DFT results

| Crystal | Symmetry | Case | Functional | Remark | Result | measured |
|---|---|---|---|---|---|---|
| antifluorite K2S | - | - | DFT-PBEsol | - | calculated direct band gap 2.610 eV | - |
| BaPbO3 | R3m | - | DFT-PBEsol | - | V/N 15.7 Å³ per atom | BaPbO3 (C2/m): volume 15.47 Å³/atom (diffraction) |
| hcp Hf | - | - | DFT-PBE | without LO-TO splitting | highest phonon wavenumber at q = 0 (without LO–TO splitting) 97 1/cm | - |
| RuAu | #187 | - | PET-MAD-S 1.6 (machine-learned potential) | without LO-TO splitting | highest phonon wavenumber at q = 0 (without LO–TO splitting) 202 1/cm | - |
| gamma-TiCu | P4/nmm | at 4.5 GPa | DFT-PBEsol | - | basal-plane resistivity scaling figure of merit (ρ0λ) 9.214 10⁻¹⁶ Ω m²; product of resistivity and electron mean free path along the c direction 13.48 10⁻¹⁶ Ω m² | - |
| plattnerite (PbO2) | - | - | DFT (LDA) | - | heat of formation -1.15 eV/atom | formation enthalpy -277.4 kJ/mol (plattnerite, 298.15 K) |
| rhombohedral Al4C3 | - | -0.8% biaxial strain in the (0001) plane | DFT (LDA) | - | calculated bandgap energy 1.27 eV | unstrained Al4C3 (R-3m): band gap 2.0 eV (approximate value) |
| NaAlSi | P4/nmm | - | PET-OMAD-S (machine-learned potential) | - | G_Hill 21.56 GPa; polycrystalline Young's modulus (Hill) 54.51 GPa; elastic tensor component C11 77.44 GPa; elastic tensor component C12 34.62 GPa; elastic tensor component C13 19.06 GPa; elastic tensor component C33 55.57 GPa | - |